Computed values

When Ir2Co3Ag [P3m1] is calculated with DFT-PBEsol, the density of states within about 0.2 eV of the Fermi level is 1.142 states/eV per atom, the spin polarisation near the Fermi level is -9.82 % and the largest spin moment on one atom is 1.760 μB. We ran DFT (r2SCAN) on YScTaNbO8 [P2] (+1% axial strain in the [100] direction) and found that its lattice constant a is 5.035 Å, its lattice constant b is 5.619 Å, its lattice constant c is 5.166 Å, its density is 6.098 g/cm³, its mean distance to the nearest neighbour is 1.962 Å and its shortest distance from Y to its first shell of neighbours is 2.203 Å. When C2F4 [P21/c] (at 6 GPa) is calculated with HSE06+D3, the volume is 10.0 Å³ per atom. We ran DFT (LDA) on MgPbSnTe3 [P3m1] and found that its formation energy is -0.47 eV per atom. When ordered Zr0.5Ti0.5S2 [P2/m] ((100) in-plane biaxial strain of -1.5%) is calculated with rev-vdW-DF2, the volume is 20.2 Å³ per atom. When CeIrAl4Sn2 [P4/mmm] is calculated with DFT-PBEsol, the density is 6.749 g/cm³, the mean distance to the nearest neighbour is 2.688 Å, the lattice constant a is 4.209 Å, the lattice constant c is 9.413 Å and the mean distance from the Sn site to its first shell of neighbours is 2.819 Å. When beta-InSe (+3.38% shear deformation between [11-20] and [1-100]) is calculated with r²SCAN+D3(BJ), the energy relative to the unstrained cell is 2.477 meV/atom and the shear stress is 0.791 GPa. We ran DFT (r2SCAN) on Ti5WCo4 [P4/mmm] (at 4 GPa) and found that its bulk modulus is 208 GPa. We ran EAM (force field) on Mo2Co [I4/mcm] and found that its bulk modulus is 252 GPa. We ran MS-B86bl on MgAu2Zn6 [C2/m] and found that its computed band gap is 0.00 eV. When HfNb2MoC4 [C2/m] (-0.75% axial strain in the [001] direction) is calculated with MS-PBEl, the volume is 11.2 Å³ per atom. When U2Pt2In [P4/mbm] is calculated with DFT-PBEsol (remark: not the ground state), the formation energy is -0.40 eV per atom. We ran DFT (r2SCAN) on In3GaAs4 [I4/mmm] (at 2 GPa) and found that its density of states within about 0.2 eV of the Fermi level is 0.520 states/eV per atom. We ran HISS on Ca3PbH2 [Cmcm] and found that its bulk modulus is 36 GPa. When MnRhCoGe [F-43m] is calculated with r²SCAN+SOC, the net magnetic moment is 1.26 μB per atom. Measurements on it find a saturation moment per atom of 1.225 μB (LiMgPdSn-type (Y-type) cubic Heusler, 5 K, vibrating sample magnetometry up to 50 kOe). We ran SevenNet-0 (machine-learned potential) on RbMg4Sb3 [P4/mmm] (+0.5% axial strain in the [001] direction) and found that its energy relative to the unstrained cell is 0.045 meV/atom and its uniaxial stress, positive in tension is 0.093 GPa. We ran DFT (LDA) on Sr2LuNbO6 [C2/m] and found that its computed smallest direct gap is 3.096 eV. When MgSbF5 [Immm] is calculated with v2-sregTM (remark: doubtful), the hole mass (harmonic mean over directions) is 1.948 m_e. We ran MS1 on NbAsO5 [P4/nmm] and found that its volume is 13.4 Å³ per atom. We ran SevenNet-l3i5 (machine-learned potential) on AgCNSe [Pnnm] (+1.2% biaxial strain in the (010) plane) and found that its energy relative to the unstrained cell is 0.410 meV/atom and its mean in-plane stress, positive in tension is 0.225 GPa. When CoSn2 [I4/mcm] is calculated with PBEsol+DMFT, the largest lasting moment of a d shell in the paramagnet is 0.172 μB, the largest instantaneous moment of a d shell is 1.393 μB and the mass enhancement of the quasiparticles is 1.362. We ran vdW-DF-cx on MgZrPdZn [F-43m] and found that its formation energy is -0.50 eV per atom. When CaCu4In [F-43m] (+3% biaxial strain in the (110) plane, other dimensions held) is calculated with DFT (r2SCAN), the density of states within about 0.2 eV of the Fermi level is 0.446 states/eV per atom, the energy relative to the unstrained cell is 16.64 meV/atom and the mean in-plane stress, positive in tension is 5.513 GPa. We ran PET-MAD-S 1.6 (machine-learned potential) on CsKBi3 [Fmmm] (remark: doubtful: it relaxed to a cell whose proportions differ from the given one's by over 8%) and found that its shear modulus (Hill average) is 5.61 GPa, its Young's modulus (Hill average) is 14.23 GPa, its Poisson's ratio (Hill average) is 0.269, its longitudinal speed of sound in a polycrystal is 1.794 km/s, its transverse speed of sound in a polycrystal is 1.009 km/s and its elastic Debye temperature is 91.87 K. We ran DFT (r2SCAN) on SnO2 [Pnma] (on the lattice of PbO2) and found that its computed smallest direct gap is 1.147 eV. In the lab, unstrained SnO2 (tetragonal, P42/mnm) shows a band gap of 3.6 eV. When C4Te6 [P21/c] is calculated with r²SCAN0, the computed smallest direct gap is 1.671 eV. When Ta2WCo9 [R3m] ((10-10) in-plane biaxial strain of +1.5%) is calculated with MACE-MPA-0 (machine-learned potential), the volume is 12.2 Å³ per atom. When BeCu2GeS4 [I-4] is calculated with PET-OMat-S (machine-learned potential), the formation energy is -0.52 eV per atom. We ran hybrid DFT (HSE06) on Y4S3O4 [Amm2] (at 4.5 GPa) and found that its computed smallest direct gap is 3.280 eV. When AuInGeS4 [I-4] is calculated with DFT-PBEsol, the Young's modulus (Hill average) is 34.41 GPa, the Poisson's ratio (Hill average) is 0.339, the longitudinal speed of sound in a polycrystal is 3.188 km/s, the transverse speed of sound in a polycrystal is 1.573 km/s and the elastic Debye temperature is 183.8 K. When ScCuV2O7 [C2] is calculated with PET-OMat-S+D3(BJ) (machine-learned potential) (remark: without LO-TO splitting), the highest zone-center phonon frequency is 893 cm⁻¹. When AuBi [P63/mmc] is calculated with PET-OMat-S (machine-learned potential), the elastic constant C44 is 15.04 GPa, the Poisson's ratio (Hill average) is 0.461, the longitudinal speed of sound in a polycrystal is 2.498 km/s, the transverse speed of sound in a polycrystal is 0.674 km/s and the elastic Debye temperature is 77.01 K.